TiCd(100) surface (P4/nmm, #129), d$_{slab}$ = 10.0 Å; PET-OMat-S (machine-learned potential); γ$_{surf}$: 1.22 J/m²
PtPdTe$_4$(010) surface (P2$_1$/c, #14), d$_{slab}$ = 9.9 Å; DFT (PBE); γ$_{surf}$: 0.31 J/m²
B$_2$PN (P4/mmm, #123); MACE-MPA-0 (machine-learned potential) (remark: doubtful: the cell and its end members may not have kept one structure); mixing energy relative to BP and BN in the Fm$\bar{3}$m structure: 553.9 meV per atom
luzonite-type InGa$_3$As$_4$, neutral indium vacancy, supercell of 32 atoms; DFT (PBEsol) (remark: doubtful); total magnetic moment per cell: 0.962 Bohr magnetons; largest atomic spin magnetic moment: 0.065 Bohr magnetons
ZrBr$_3$ (P6$_3$/mcm, #193); PBE+D3(BJ) (remark: doubtful); N(E) within ~0.4 eV of E$_F$: 0.330 states/eV per atom
CuIn$_2$PS$_2$(100) surface (I$\bar{4}$m2, #119), d$_{slab}$ = 4.0 Å; DFT (PBEsol); IP: 5.07 eV
fcc Mg(311) surface, d$_{slab}$ = 9.5 Å; DFT (PBEsol); γ$_{surf}$: 0.80 J/m²; vs experiment: Mg (P63/mmc): mean surface energy = 0.79 J/m²
TiTa$_2$NbC$_4$ (R3m, #160); DFT (PBE); volume per atom: 11.0 Å3/atom
BiSb7 (R3m), neutral Sb vacancy (site 1 of 3), 32-atom cell, Sb-rich; DFT (PBE) (remark: doubtful); ΔE$_f$: 1.55 eV
FeB-type HfSi; DFT (PBEsol); cell parameter a: 6.828 Å; b: 3.758 Å; c: 5.201 Å; mass per unit volume: 10.28 g/cm^3; mean nearest-neighbour (NN) spacing: 2.568 Å; shortest interatomic distance: 2.450 Å; vs experiment: a = 6.889, b = 3.772, c = 5.223 Å (diffraction, on the paper's own axes), density = 10.27 g/cm³ (FeB type)
BiSbBr6 (R3); optB88-vdW; B$_0$: 13 GPa
In$_2$GaSe$_4$, neutral indium vacancy (4-fold site) in a sheet, supercell of 28 atoms; revPBE (remark: doubtful); E$_{vac}$ − E$_F$: 4.91 eV
ZrTi2N3 (P-3m1), (10-10) surface, 5.3 Å film; BLYP; N(E) within ~0.2 eV of E$_F$: 0.545 states/eV per atom
Janus SnSSe (P3m1, #156), atomically thin sheet, 3-layer stack; HSE06@PBE (remark: doubtful); IP: 6.10 eV
NbS$_2$Cl$_2$ (C2/m, #12), neutral sulfur on the chlorine site, supercell of 30 atoms; vdW-DF-cx; total magnetic moment per cell: 0.999 Bohr magnetons; largest atomic spin magnetic moment: 0.337 Bohr magnetons
Pt$_2$CuAl$_2$ (P3m1, #156); DFT (PBEsol); cell parameter a: 4.159 Å; c: 5.178 Å